Computed values

ordered CoGe0.25Si0.75 in R3 by revTPSS → ΔEf -0.62 eV/atom
rock-salt ScN in Fm-3m by LDA → volume 10.9 Å³ per atom; vs measured: volume 10.94 Å³/atom (diffraction)
TaLaN2O in Fmmm, +1% axial strain in the [010] direction by r²SCAN (remark: doubtful) → conduction-band effective mass 0.38 m0
wurtzite GaSb in P63mc, at 2 GPa by GW (G0W0@PBE) → computed bandgap 0.63 eV; vs measured: GaSb (P63mc): band gap 0.84 eV (nanostructure, monochromated valence EELS onset)
CdI2, sheet by vdW-DF-cx → EA 3.60 eV
Ti2SrPbO6 in P4/mmm by GGA-PBE → volume 12.4 Å³ per atom
ordered GaP0.25As0.5Sb0.25 in R3m, ε_biax = +1% in the (0001) plane by GGA-PBEsol → volume 23.8 Å³ per atom
ZnTe in P63mc by WC → computed minimum direct energy gap 0.968 eV; vs measured: ZnTe (zincblende, F-43m): band gap 2.28 eV (300 K)